DFT results

crystal; symmetry; case; theory; remark; result; experimental value
Zr2TaC2; C2/c; -; HSE06 hybrid DFT; -; formation energy per atom -0.87 eV atom⁻¹; -
TiGe₂O₆; P3̄1m, trigonal; -; TPSS; -; average volume per atom 9.9 Å³ per atom; -
Ba₇ScBi₂O₂; I4/mmm, tetragonal; -; MACE-MPA-0 (machine-learned potential); without LO-TO splitting; ω_max(Γ) 186 cm⁻¹; -
P₃Cl₁₄Br; I4/m, tetragonal; -3% uniaxial strain along [110], other dimensions held; HSE06 hybrid DFT; -; calculated lowest direct bandgap 2.952 eV; -
NbTiMoS6; P3m1; -2% biaxial strain in the (0001) plane; r2SCAN+D3(BJ); -; "unit-cell parameter a 3.211 Å; cell length c 18.22 Å; calculated density 4.382 g/cc; mean NN distance 2.416 Å; shortest Ti–neighbor distance in the first coordination shell 2.397 Å; maximum first-shell bond length around titanium 2.399 Å"; -
C₆H₂₂Br₄N₂Sn; P1̄, triclinic; at 2 GPa; rVV10; -; lowest zone-center optical phonon frequency (negative if imaginary) 40.72 cm⁻¹; -
Bi2TeO6; Cmce; at 6 GPa; r2SCAN meta-GGA; -; "unit-cell parameter a 5.324 Å; b lattice parameter 16.17 Å; cell length c 5.353 Å; calculated density 9.243 g/cc; mean NN distance 2.049 Å; shortest Te–neighbor distance in the first coordination shell 1.858 Å"; -
Co₂Al₂Pb; P3̄m1, trigonal; -; DFT (PBEsol); -; electronic DOS in a window of about ±0.2 eV centered on the Fermi energy 0.706 states/eV per atom; -
PbCd₄Se₅; I4̄, tetragonal; -; DFT (PBEsol); -; "lowest zone-center optical phonon frequency (negative if imaginary) 37.73 cm⁻¹; ε_∞ (isotropic average) 7.605; n_∞ (orientational average) 2.758"; -
HfZrPdS₆; P1, triclinic; +2% biaxial strain in the (010) plane, other dimensions held; SevenNet-l3i5+D3(BJ) (machine-learned potential); -; "energy relative to the unstrained structure 9.593 meV atom⁻¹; average in-plane stress (tensile positive) 3.610 GPa"; -
C₅H₅NTe₃; P1̄, triclinic; at 1.5 GPa; rVV10; doubtful: the gap is so narrow that the bands may be crossed or inverted; calculated E_g 0.10 eV; -
ZrMoSiC₃; P3m1, trigonal; -; r2SCAN meta-GGA; -; formation energy per atom 0.03 eV atom⁻¹; -
V₂Se; P4/nmm, tetragonal; +1.6% uniaxial strain along [001]; r2SCAN+D3(BJ); -; "electronic DOS in a window of about ±0.2 eV centered on the Fermi energy 0.771 states/eV per atom; energy relative to the unstrained structure 1.084 meV atom⁻¹; σ (uniaxial, tension positive) 1.235 GPa"; -
Ca₄Hf₃O₁₀; I4/mmm, tetragonal; -; mTASK; -; hole effective mass (harmonic mean over directions) 1.450 m_e; -
C11b molybdenum digermanide; -; +1.5% uniaxial strain along [100]; DFT (PBEsol); -; average volume per atom 15.0 Å³ per atom; unstrained MoGe2 (Pnma): volume 15.65 Å³/atom (diffraction)
La₂NiSnO₆; P4/mmm, tetragonal; -; r2SCAN meta-GGA; -; magnetic moment 0.20 Bohr magnetons per atom; -
MgNa2SiSe4; I-42m; -; DFT (PBEsol); without LO-TO splitting; ω_max(Γ) 437 cm⁻¹; -
TiCo₇; P6̄m2, hexagonal; -0.75% biaxial strain in the (0001) plane; DFT (PBEsol); doubtful; out-of-plane strain ε_⊥ for the (0001) orientation 0.463 %; -
Co5Al; P-62m; -2% biaxial strain in the (0001) plane; DFT (PBEsol); -; "energy relative to the unstrained structure 13.54 meV atom⁻¹; average in-plane stress (tensile positive) -10.29 GPa"; -
TiNbN₂; P4/mmm, tetragonal; +0.8% biaxial strain in the (001) plane; HSE06 hybrid DFT; doubtful; energy relative to the unstrained structure 2.964 meV atom⁻¹; -
Ti2ScN; R3m; -; r2SCAN meta-GGA; -; average volume per atom 15.2 Å³ per atom; -
La₂GaO₂; I4/mmm, tetragonal; -; r2SCAN meta-GGA; -; "calculated density 5.576 g/cc; mean NN distance 2.619 Å; unit-cell parameter a 4.060 Å; cell length c 13.71 Å; average of the 20 shortest interatomic distances from the Ga site 3.855 Å"; -
MnHg₃Se₄; P4̄3m, cubic; spins alternating (110) planes; HSE06 hybrid DFT; -; calculated E_g 0.70 eV; -
Cu2ZnGeS4; Ama2; -; PET-OMat-S (machine-learned potential); -; formation energy per atom -0.46 eV atom⁻¹; -
MgCdZnSe₂S; P1, triclinic; P1 order with 56% unlike pairs; HSE06 hybrid DFT; -; calculated E_g 2.54 eV; -
LaAu₆Si₂; P4/mmm, tetragonal; -; CHGNet 0.3.0 (machine-learned potential); -; average volume per atom 19.3 Å³ per atom; -
Fe₆Cu₃PdRu₂; P4/mmm, tetragonal; -; DFT (PBEsol); -; "electronic DOS in a window of about ±0.4 eV centered on the Fermi energy 0.970 states/eV per atom; spin polarization near E_F -27.10 %; maximum local spin moment 2.752 μB"; -
InGaS₃; Cmc2₁, orthorhombic; +2.4% biaxial strain in the (010) plane; SevenNet-l3i5+D3(BJ) (machine-learned potential); -; average volume per atom 22.8 Å³ per atom; -
CaAl₂S₄ (calcium thioaluminate); I422, tetragonal; -1.6% uniaxial strain along [100]; HSE06 hybrid DFT; doubtful; hole effective mass (harmonic mean over directions) 1.023 m_e; -
MgZn2O3; I-4m2; -; SevenNet-l3i5 (machine-learned potential); -; average volume per atom 12.3 Å³ per atom; -
ε-Au₃In; -; -; DFT (PBEsol); -; electronic DOS in a window of about ±0.2 eV centered on the Fermi energy 0.314 states/eV per atom; -
Ir3CuAl4; I4/mmm; I4/mmm order with 50% unlike pairs; DFT (PBEsol); -; "electronic DOS in a window of about ±0.4 eV centered on the Fermi energy 0.255 states/eV per atom; Hill-averaged shear modulus G_H 100.1 GPa; isotropic Young's modulus in the Voigt–Reuss–Hill (VRH) scheme 259.7 GPa; maximum phonon frequency at Γ (simulation cell) 428.2 cm⁻¹; energy difference ΔE with respect to the P4/mmm ordered configuration 1.012 meV atom⁻¹; Poisson's ratio from the Hill-averaged bulk and shear moduli 0.298"; -